DD-RSH-CAM predicts that Cs2GeSe4 (#2) has a computed widest gap near the Fermi level of 3.541 eV and a computed gap between filled and empty levels of 3.541 eV.
HSE06 predicts that Br6F6InO6Sn11 (#1) has a computed gap between filled and empty levels of 1.139 eV and a largest spin moment on one atom of 0.447 μB.
PBEsol predicts that an AlLa3Mg(001) slab (#63) (slab thickness = 10.9 Å) has a surface energy of 0.86 J/m².
r2SCAN predicts that a (110) film of Co2AlSi (about 8 Å thick (on the ordered crystal's own axes), with Zn for the outermost Al) (remark: doubtful) has a work function of 4.97 eV.
HSE06 predicts that PtRu4 (#194) has a density of states within about 0.4 eV of the Fermi level of 0.735 states/eV per atom, a shear modulus (Hill average) of 152.7 GPa, a Young's modulus (Hill average) of 398.2 GPa, an elastic constant C11 of 577.1 GPa, an elastic constant C12 of 239.2 GPa and an elastic constant C13 of 202.2 GPa.
HSE12s gives a (100) film of RuCoNiAl (about 7 Å thick, with Ir for the outermost Al) a computed band gap of 0.00 eV.
r2SCAN predicts that a neutral Cu monovacancy in Al2CuMo5 (#115) (32 atoms per supercell) has a density of states within about 0.4 eV of the Fermi level of 0.582 states/eV per atom.
LDA predicts that a NbTa4W(110) slab (#123) (slab thickness = 9.2 Å) (remark: doubtful) has a density of states within about 0.2 eV of the Fermi level of 1.084 states/eV per atom.
BEEF-vdW gives Ni5Pt3Sn8 (#12) (remark: doubtful: it includes the strain energy of another functional's geometry) an energy of mixing from PtSn and NiSn in the P63/mmc structure of -2.488 meV/atom.
r2SCAN predicts that an Al dopant on a Sn site in Hg3Se4Sn (#121) (substitution level 1/4) has a lattice constant a of 6.257 Å, a lattice constant c of 12.58 Å, a mean distance from the doped site to its 4 nearest neighbours of 2.449 Å and a change in volume per atom of -2.453 %.
HSE06 gives BaBiLi (#194) a computed smallest direct gap of 1.152 eV.
HSE06 gives a neutral Co monovacancy (site 3 of 3) in Co7Pd (#187) (24 atoms per supercell) (remark: doubtful: the run may have ended in a false, metastable or unconverged electronic or spin state) a density of states within about 0.4 eV of the Fermi level of 0.267 states/eV per atom, a spin polarisation near the Fermi level of -29.43 %, a net spin moment of the cell of 40.71 μB and a largest spin moment on one atom of 2.198 μB.
r2SCAN predicts that a Pb dopant on a Ga site (site 3 of 5) in Ga5P4Sb (#8) (substitution level 1/15) has a substitution energy of 2.32 eV.
vdW-DF2 gives a neutral Ir monovacancy (site 3 of 3) in As3GaIr4La2 (#115) (30-atom cell, chemical potentials of the pure elements) (remark: doubtful: it includes the strain energy of another functional's geometry) a defect formation energy of -0.17 eV.
r2SCAN predicts that Ag2CdPd (#123) (remark: doubtful: the cell and its end members may not have kept one structure) has an energy of mixing from Ag3Cd and Pd3Cd in the Pm-3m structure of -81.82 meV/atom.
HSE06 predicts that a N2OTi6(10-10) slab (#162) (slab thickness = 13.4 Å) has a density of states within about 0.2 eV of the Fermi level of 0.368 states/eV per atom.
PBEsol predicts that Cu4Sc3Si2 (#189) (remark: without LO-TO splitting) has a top optical phonon of 371 cm⁻¹.
vdW-DF-cx predicts that an Au dopant on an Ir site in IrSiTi (#62) (substitution level 1/8) has a density of states within about 0.4 eV of the Fermi level of 0.645 states/eV per atom.
LDA predicts that a Zn dopant on an Al site (next to 1 As and 3 P) in AlAs2In2P (#156) (substitution level 1/8) has a computed widest gap near the Fermi level of 0.206 eV and a computed gap between filled and empty levels of 0.000 eV.
LDA predicts that a CHfNZr(100) slab (#119) (slab thickness = 6.9 Å) (remark: doubtful: it includes the strain energy of another functional's geometry) has a surface energy of 2.03 J/m².
LDA gives a neutral S monovacancy (5-fold site) in bismuth(III) sulfide (#2) (30-atom supercell, S-rich conditions) (remark: doubtful: it includes the strain energy of another functional's geometry) a defect formation energy of 2.24 eV.
HSE06 predicts that a neutral S monovacancy in Al2S2Se (#109) (40 atoms per supercell) has a computed widest gap near the Fermi level of 2.880 eV and a computed gap between filled and empty levels of 2.880 eV.
PBEsol predicts that a Si dopant on an Al site in ytterbium dialuminide (#227) (substitution level 1/16) (remark: doubtful) has a density of states within about 0.4 eV of the Fermi level of 3.139 states/eV per atom.
When Fe3Ga (Pm-3m) is measured, the volume is 12.45 Å³/atom (diffraction). PBEsol predicts that D019 Fe3Ga has a volume of 11.5 Å³ per atom.
HSE06+D3(BJ) gives a 2D form of F6PdTa (#12) (2 monolayers) a density of states within about 0.2 eV of the Fermi level of 0.555 states/eV per atom.
PBEsol predicts that a CuPtZr4(110) slab (#123) (slab thickness = 4.6 Å) has a density of states within about 0.2 eV of the Fermi level of 1.265 states/eV per atom.
r2SCAN gives Sc8Se5Te3 (#44) an energy of formation of -1.60 eV per atom.
MACE-MPA-0 (machine-learned potential) gives WCoPt2 (I4/mmm) an elastic constant C44 of 161.5 GPa, a Poisson's ratio (Hill average) of 0.300, a longitudinal speed of sound in a polycrystal of 5.054 km/s, a transverse speed of sound in a polycrystal of 2.704 km/s and an elastic Debye temperature of 369.1 K.
r2SCAN+rVV10 predicts that a neutral Se-on-S antisite (site 1 of 3) in TaW3S3Se5 (Pm) (24-atom cell) has a density of states within about 0.4 eV of the Fermi level of 0.272 states/eV per atom.
PET-OMat-S+D3(BJ) (machine-learned potential) predicts that Pt2RbS3 (#166) has a volume of 23.6 Å³ per atom.
SCAN+rVV10 gives a barium chromate(110) slab (#141) (slab thickness = 11.1 Å) (remark: doubtful: it includes the strain energy of another functional's geometry) a surface energy of 0.47 J/m².
r2SCAN predicts that a CoGeNb(001) slab (#62) (slab thickness = 3.5 Å) has a surface energy of 2.39 J/m².